compound  space group  case  theory  remark  result  measured
W₃MoS₄TeSe₃  Pm  -  DFT (LDA)  doubtful: it includes the strain energy of another functional's geometry  W₃MoS₄Se₄–W₃MoS₄Te₄ mixing energy (Pm endmembers as reference) 7.807 meV/atom  -
Li₂HCl (112̄0)  R3̄m  5.0 Å film  PET-MAD-S 1.6 (machine-learned potential)  -  γ_surf 0.4 J/m^2  -
ZnSiN₂ (112̄0)  R3m  4.6 Å film  MACE-MPA-0 (machine-learned potential)  -  γ_surf 1.2 J/m^2  -
antifluorite Rb2Se  Fm-3m  (111) surface, 18.4 Å film  PBE+D3(BJ)  -  electron affinity (EA) 1.2 eV  -
CoCu  P6̄m2  -  SevenNet-0 (machine-learned potential)  without LO-TO splitting  highest Γ-point phonon frequency 248 cm-1  -
Ta₂O₅ (010)  Cmmm  6.5 Å film  HSE06@PBE  -  theoretical Eg (direct) 4.832 eV  bulk Ta2O5 (Amm2): band gap = 4.0 eV (powder, diffuse reflectance)
epsilon-TiO (101̄0)  -  15.6 Å film  MACE-MPA-0 (machine-learned potential)  -  γ_surf 1.1 J/m^2  -
4H-ZnS  -  In replacing Zn (site 1 of 2), 6.25% In  DFT-PBE  doubtful: the moment doesn't fit the electron count, so bands are partly filled on this k-mesh  total spin moment ms of the cell 0.667 μB; max. atomic spin moment ms 0.336 μB  -
HfSiC₂ (112̄0)  R3m  9.8 Å film  PET-MAD-S 1.6 (machine-learned potential)  -  γ_surf 1.5 J/m^2  -
InAl₂P₃  Imm2  neutral P vacancy (next to 2 Al and 2 In), 30-atom cell  RPBE  -  total spin moment ms of the cell 0.999 μB; max. atomic spin moment ms 0.201 μB  -
PdIn  -  (110) film, about 14 Å thick, with Al for the outermost In  DFT-PBEsol  -  electron work function 4.8 eV  -
TaNiAl₂ (100)  I4̄m2  3.8 Å film  DFT (LDA)  doubtful: it includes the strain energy of another functional's geometry  γ_surf 2.1 J/m^2  -
PbRu₃O₈  Cmmm  -  DFT-PBE  -  lattice constant a 6.570 Å; b 6.687 Å; lattice parameter c 6.407 Å  -
TiPdSi₂ (010)  Pmc2₁  14.3 Å film  DFT-PBEsol  -  electron work function 4.7 eV  -
Al₅InTeSe₃S₂  -  atomically thin sheet  HSE06@PBE  doubtful  electron affinity (EA) 3.6 eV  -
ReWS₄  Pm  -  LDA (VWN)  -  DOS within ~0.2 eV of EF 0.441 states/eV per atom  -